Simulation summary

ScSnIO6 (space group P312), +2.4% biaxial strain in the (0001) plane by DFT-HSE06 => theoretical E_g 2.12 eV
Nb3Rh (space group Pm-3n) by r2SCAN+SOC => theoretical E_g 0.00 eV [measured: band gap = 0 eV (a metal, no gap)]
Al2In5As4P3 (space group R3m, rhombohedral) by DFT-HSE06 => theoretical E_g 1.05 eV
BeZnCd4Se6 (space group Cm) by HSE12s+SOC => theoretical E_g 1.99 eV
PtCa2Se (space group R-3m, rhombohedral) by DD-RSH-CAM => theoretical E_g 1.53 eV
barium aluminum niobate (space group Fm-3m, cubic), uniaxially strained by -1.2% along [111] by rMS-RPBEl => theoretical E_g 3.19 eV
CrB-type YGe, biaxial ε_∥ = +0.8%, (001) plane by HSEsol => theoretical E_g 0.00 eV [measured: unstrained YGe (Cmcm): band gap = 0 eV (metallic, no gap)]
Hf3Sr3Sb2P4 (space group P-1, triclinic), lattice parameters set to Ba3Hf3Sb2P4 values by r2SCAN+SOC => theoretical E_g 0.00 eV